Computed values

At the GGA-PBE level, tetragonal Be2HgSeTe2 [I-4m2, #119] shows a lowest optical phonon at the zone centre (negative if imaginary) of 31.98 cm⁻¹.
At the PBE0@PBE level, W2S3Se [Cm] (at 4 GPa) shows a theoretical smallest direct gap of 2.603 eV.
According to GGA-PBE, orthorhombic Sn2PbBaO6 [Amm2, #38] (-1.6% biaxial strain parallel to (001)) has a volume of 14 Å³ per atom.
According to GW (G0W0@PBE), rhombohedral AlGaO3 [R3m, #160] has a theoretical smallest direct gap of 5.048 eV. In the lab, AlGaO3 (alloy, R-3c) shows a band gap of 6.45 eV (film, XPS energy-loss onset).